Task: estimate the PBEsol result for Ga4SbAs3 (P-43m).
Answer: mean atomic volume 24.1 Å^3/atom

Q: What does PBEsol give for Zn₂MgO₃ (No. 139)?
A: The mean atomic volume is 9.6 Å^3/atom.

Task: estimate the AM05 result for CuAu-ordered Ga₀.₅Al₀.₅As (-0.8% uniaxial strain along [001]).
Answer: mean atomic volume 22.8 Å^3/atom

Task: estimate the MACE-MPA-0 (machine-learned potential) result for VTiSi₂ (No. 123).
Answer: mean atomic volume 15.0 Å^3/atom

Q: What does PET-MAD-S 1.6 (machine-learned potential) give for NaNCO (No. 160) (at 7.5 GPa)?
A: The mean atomic volume is 11.5 Å^3/atom.
Experimentally, NaNCO (R3m) at ambient pressure has a volume of 13.93 Å³/atom (diffraction).

Task: estimate the PBE result for NiAs-type nickel(II) telluride (No. 194).
Answer: mean atomic volume 19.0 Å^3/atom
Experimentally, NiTe (P63/mmc) has a volume of 18.15 Å³/atom (diffraction).

Task: estimate the PBEsol result for fluorite-type barium fluoride (+3% uniaxial strain along [110]).
Answer: mean atomic volume 19.8 Å^3/atom
When unstrained BaF2 (Fm-3m) is measured, the volume is 19.86 Å³/atom (diffraction).

Task: estimate the PBEsol result for HgCdSeTe (Pmm2).
Answer: mean atomic volume 31.5 Å^3/atom

Task: estimate the PET-MAD-S 1.6 (machine-learned potential) result for ordered In₀.₅Al₀.₅P₀.₅As₀.₅ (No. 156).
Answer: mean atomic volume 24.3 Å^3/atom

Task: estimate the GFN1-xTB (tight binding) result for omega-phase titanium.
Answer: mean atomic volume 18.3 Å^3/atom
In the lab, Ti (P63/mmc) shows a volume of 17.66 Å³/atom (diffraction).

Task: estimate the EAM (force field) result for MgCu2-type W₂Zr (-1% biaxial strain in the (110) plane).
Answer: mean atomic volume 18.3 Å^3/atom
Experimentally, unstrained W2Zr (Fd-3m) has a volume of 18.40 Å³/atom (diffraction).

Task: estimate the r2SCAN result for Zr3Sc (Pm-3m).
Answer: mean atomic volume 23.4 Å^3/atom

Task: estimate the PET-OMAD-S (machine-learned potential) result for Al₃BN₄ (No. 215).
Answer: mean atomic volume 9.2 Å^3/atom

Task: estimate the GFN1-xTB (tight binding) result for TiS (P-6m2).
Answer: mean atomic volume 15.7 Å^3/atom
Experiment gives TiS (R-3m) a volume of 14.86 Å³/atom (diffraction).

Task: estimate the r2SCAN result for TiMo3Al2C2 (P3m1).
Answer: mean atomic volume 13.3 Å^3/atom

Task: estimate the PBEsol result for LaPt5 (P6/mmm).
Answer: mean atomic volume 18.3 Å^3/atom
In experiments on it, the volume is 18.42 Å³/atom (diffraction).

Q: What does r2SCAN give for rock-salt CaSe (Fm-3m) (at 6 GPa)?
A: The mean atomic volume is 23.8 Å^3/atom.

Q: What does r2SCAN give for rock salt niobium monocarbide (+1% biaxial strain in the (001) plane)?
A: The mean atomic volume is 11.4 Å^3/atom.
In experiments on unstrained NbC (Fm-3m), the volume is 11.16 Å³/atom (diffraction).

Task: estimate the PET-MAD-S 1.6 (machine-learned potential) result for V (vanadium) (No. 229) (-0.5% biaxial strain in the (001) plane).
Answer: mean atomic volume 13.4 Å^3/atom
As measured, unstrained V (Im-3m) has a volume of 13.86 Å³/atom (diffraction).

Q: What does PBE give for rock salt lanthanum monosulfide (No. 225) (at 2 GPa)?
A: The mean atomic volume is 25.1 Å^3/atom.
As measured, LaS (Fm-3m) at ambient pressure has a volume of 25.08 Å³/atom (diffraction).

Task: estimate the r2SCAN result for ZrCo₂Si₂ (No. 139).
Answer: mean atomic volume 13.3 Å^3/atom

Q: What does PBE give for ordered Mg₀.₅Zn₀.₅Se (No. 160)?
A: The mean atomic volume is 25.1 Å^3/atom.

Q: What does SCAN give for rock salt lead selenide (-1.5% biaxial strain in the (111) plane)?
A: The mean atomic volume is 28.6 Å^3/atom.
In experiments on unstrained PbSe (Fm-3m), the volume is 28.67 Å³/atom (298 K, diffraction).

Task: estimate the r2SCAN+D3(BJ) result for brucite MgH2O2 (P-3m1) (at 1.5 GPa).
Answer: mean atomic volume 7.5 Å^3/atom
As measured, MgH2O2 (P-3m1) at ambient pressure has a volume of 8.15 Å³/atom (diffraction).

Q: What does PBEsol+D3(BJ) give for cubic zinc telluride?
A: The mean atomic volume is 27.7 Å^3/atom.
Experimentally, it has a volume of 28.22 Å³/atom (diffraction).

Task: estimate the CHGNet 0.3.0 (machine-learned potential) result for cassiterite (tin dioxide).
Answer: mean atomic volume 12.6 Å^3/atom
As measured, it has a volume of 11.92 Å³/atom (diffraction).

Task: estimate the PW91 result for Zr₂HfCN₂ (No. 164).
Answer: mean atomic volume 12.3 Å^3/atom

Task: estimate the r2SCAN result for NiAl (nickel monoaluminide) (No. 166).
Answer: mean atomic volume 12.2 Å^3/atom
Experimentally, NiAl (Pm-3m) has a volume of 11.96 Å³/atom (diffraction).

Task: estimate the SCAN result for delafossite AgInO2 (R-3m) (+0.5% biaxial strain in the (0001) plane).
Answer: mean atomic volume 14.8 Å^3/atom
Measurements on unstrained AgInO2 (R-3m) find a volume of 14.63 Å³/atom (diffraction).

Task: estimate the SCAN result for zinc-blende InP (F-43m) (+3% uniaxial strain along [001]).
Answer: mean atomic volume 25.7 Å^3/atom
When unstrained InP (F-43m) is measured, the volume is 25.03 Å³/atom (diffraction).

Q: What does SevenNet-0 (machine-learned potential) give for Mg2FeH6 (Fm-3m)?
A: The mean atomic volume is 7.3 Å^3/atom.
In experiments on it, the volume is 7.38 Å³/atom (diffraction).

Q: What does PBE give for AlTa (No. 123)?
A: The mean atomic volume is 16.8 Å^3/atom.